DFT results

Ru2AgCu3 (Amm2) by r²SCAN+rVV10 => volume per atom 13.2 Å^3/atom
GaInCu2S4 (I-4), -0.75% uniaxial strain along [110] by DFT-HSE06 => volume per atom 20.2 Å^3/atom
hexagonal zirconium monoxide by LAK => volume per atom 13.3 Å^3/atom; vs experiment: ZrO (Fm-3m): volume 12.33 Å³/atom (diffraction)
Al2Fe3Ge (P-3m1) by DFT-r2SCAN (remark: doubtful) => volume per atom 11.6 Å^3/atom
TiSnSe2Te2 (P2/m) by rVV10 => volume per atom 28.6 Å^3/atom
SnInF5 (Immm), +0.75% biaxial strain in the (001) plane by r²SCAN+SOC => volume per atom 20.8 Å^3/atom
chromium dinitride (CrN2) (P63/mmc) by DFT-HSE06 => volume per atom 7.6 Å^3/atom
Ge3TiO8 (Pmmm) by rigid-ion Morse (force field) => volume per atom 9.7 Å^3/atom
PdSr3As4 (Immm), -1.2% biaxial strain in the (001) plane by DFT-HSE06 => volume per atom 26.9 Å^3/atom
layered hexagonal MoMgN2, +2% uniaxial strain along [0001] by PET-OMat-S (machine-learned potential) => volume per atom 10.0 Å^3/atom; vs experiment: unstrained MoMgN2 (P63/mmc): volume 9.68 Å³/atom (298 K, diffraction)
MgCu2-type Ni2Sc by DFT-HSE06 => volume per atom 13.5 Å^3/atom; vs experiment: volume 13.72 Å³/atom (diffraction)
Mg2CaTe3 (Immm) by PET-OMAD-S (machine-learned potential) => volume per atom 27.5 Å^3/atom
SiGe (P-6m2) by MS1 => volume per atom 21.4 Å^3/atom
Zn2C3 (C2/m) by DFT-r2SCAN => volume per atom 11.6 Å^3/atom
Al5P2AsSb2 (R3m) by PET-MAD-S 1.6 (machine-learned potential) => volume per atom 24.4 Å^3/atom
AlMo4GeC2 (P-6m2) by optPBE-vdW => volume per atom 13.6 Å^3/atom
In3VNb2Hf6 (Cmmm) by DFT-r2SCAN (remark: doubtful) => volume per atom 20.6 Å^3/atom
Cd2AgSc (Fm-3m) by HSEsol => volume per atom 19.2 Å^3/atom
VTa2Ge6 (C222) by DFT-PBEsol => volume per atom 15.3 Å^3/atom
RbAuF6 (R-3) by DFT-r2SCAN => volume per atom 15.9 Å^3/atom
AgY2Si (Amm2) by MACE-MPA-0 (machine-learned potential) => volume per atom 23.9 Å^3/atom
zinc sulfide (ZnS) (P42/mnm) by DFT-PBEsol => volume per atom 20.2 Å^3/atom; vs experiment: ZnS (16-layer polytype, P63mc): volume 19.78 Å³/atom (diffraction)
MnRh (Pm-3m) by MACE-MPA-0 (machine-learned potential) => volume per atom 14.2 Å^3/atom; vs experiment: volume 14.10 Å³/atom (diffraction)
Ga3BP4 (Cm) by PET-OMAD-S (machine-learned potential) => volume per atom 17.7 Å^3/atom